Ba2Ta15O32 (R-3): theory against experiment

Volume: expt.: 12.61 Å³/atom (diffraction) | calculated: MACE-MPA-0 (machine-learned potential) 13.06 Å³/atom; r2SCANh 12.7 Å³/atom; vdW-DF3-opt2 12.77 Å³/atom; DFT-HSE06 12.77 Å³/atom; DFT-PBEsol 12.61 Å³/atom; DFT-r2SCAN 12.76 Å³/atom; HSEsol 12.48 Å³/atom
Lattice constant c: expt.: 35.414 Å (diffraction) | calculated: DFT-r2SCAN 35.61 Å
Lattice constant a: expt.: 7.773 Å (diffraction) | calculated: DFT-r2SCAN 7.8 Å